According to MACE-MPA-0 (machine-learned potential), trigonal TaWCrP3 (space group No. 156) (remark: without LO-TO splitting) has a highest optical phonon frequency at Γ of 288 cm-1. At the DFT (LDA) level, rhombohedral HfSiC2 (space group No. 160) (remark: doubtful) shows an orientationally averaged effective hole mass (harmonic average) of 1.098 m_e. According to DFT-r2SCAN, hexagonal Ta2Nb3N5 (space group No. 187) has a lowest zone-center optical phonon frequency (negative if imaginary) of 91.61 cm-1. According to MACE-MPA-0 (machine-learned potential), rhombohedral CdInAlO4 (space group No. 160) (-0.5% uniaxial strain parallel to [0001]) has a lowest zone-center optical phonon frequency (negative if imaginary) of 71.95 cm-1. At the PET-MAD-S 1.6+D3(BJ) (machine-learned potential) level, tetragonal MgZnTe2 (space group No. 115) (remark: without LO-TO splitting) shows a highest optical phonon frequency at Γ of 284 cm-1. At the PET-OMAD-S+D3(BJ) (machine-learned potential) level, tetragonal CaMgNH (space group No. 109) shows an atomic volume of 12.6 Å3/atom. According to DFT-PBE, a nanosheet of Pb2SSe has a calculated minimum direct energy gap of 1.341 eV. At the DFT-PBE level, monoclinic Ca4SbB3O10 (space group No. 8) shows a mean first-shell distance at the Ca site of 2.429 angstrom. According to optB88-vdW, hexagonal InGaSe2 (space group No. 186) has a lowest zone-center optical phonon frequency (negative if imaginary) of -31.41 cm-1. At the DFT-PBE level, tetragonal Pb2CdF6 (space group No. 139) (lattice fixed to that of Pb2ZnF6) shows a calculated minimum direct energy gap of 3.483 eV. At the DFT-PBE level, rhombohedral Li2BiSbS6 (space group No. 148) shows a density of electronic states g(E) within roughly 0.2 eV on either side of the Fermi level of 0.645 states/eV per atom. According to DFT-PBE, calcite-type scandium orthoborate has a mass density of 3.364 g/cm³, an average nearest-neighbor distance of 1.538 angstrom, a lattice parameter a of 4.792 angstrom, a unit-cell edge length c of 15.46 angstrom and a Sc-site bond length averaged over the 6 nearest neighbours of 2.143 angstrom. As measured, it has a density of 3.45 g/cm³ (calcite type) and a = 4.75, c = 15.27 Å (calcite type). According to DFT-PBEsol, orthorhombic SrNiOTe (space group No. 63) has a formation energy per atom of -1.15 eV per atom. At the PET-OMat-S (machine-learned potential) level, Ga4AlP2Bi3 (space group R3m) shows an elastic tensor component C44 of 23.14 GPa, a Voigt-Reuss-Hill Poisson ratio ν_VRH of 0.272, a polycrystalline longitudinal elastic wave velocity vl of 3.606 km/s, a S-wave velocity of the polycrystalline material of 2.019 km/s and a θD from elastic constants of 219.4 K. At the Tersoff (force field) level, 2H-elemental silicon shows a B0 of 98 GPa. Measurements on Si (diamond, Fd-3m) find a bulk modulus of 98 GPa. At the PBE+D3 level, Cu4NH (space group P-43m) (+2.4% biaxial strain in the (001) plane) shows a lowest zone-center optical phonon frequency (negative if imaginary) of 38.99 cm-1. At the Stillinger-Weber (force field) level, a sheet of MoSSe (+1.5% uniaxial strain in its plane, at right angles to a shortest lattice vector, other dimensions held) shows a ΔE vs. the undeformed cell of 2.103 meV/atom and a uniaxial stress as force per unit width (positive for tension) of 1.484 N/m. According to PET-OMAD-S (machine-learned potential), rhombohedral Li4Au2SnPb (space group No. 160) has a lowest zone-center optical phonon frequency (negative if imaginary) of 34.82 cm-1. At the optB88-vdW level, rhombohedral SnHfO3 (space group No. 148) (under biaxial strain of -3% in the (0001) plane) shows an atomic volume of 17.2 Å3/atom. At the BLYP level, rhombohedral perovskite potassium niobium oxide shows a calculated energy band gap of 2.27 eV. At the rigid-ion Morse (force field) level, HT-clinoenstatite magnesium metasilicate (+1% uniaxial strain parallel to [100]) shows a ΔE vs. the undeformed cell of 0.414 meV/atom and a uniaxial stress (tension positive) of 1.171 GPa. At the DFT-HSE06 level, tetragonal lutetium(III) oxide (Lu2O3) (space group No. 115) (lattice fixed to that of Gd2O3) shows a calculated minimum direct energy gap of 2.678 eV. Experiment gives unstrained Lu2O3 (Ia-3) a band gap of 5.79 eV (optical spectra). At the DFT-r2SCAN level, SrZn2Sb2 (space group P-3m1) (on the lattice of CaZn2Sb2) (remark: doubtful) shows a density of electronic states g(E) within roughly 0.2 eV on either side of the Fermi level of 0.017 states/eV per atom. At the MEAM (force field) level, C5Si7 (space group P3m1) (at 4.5 GPa) shows an atomic volume of 11.4 Å3/atom.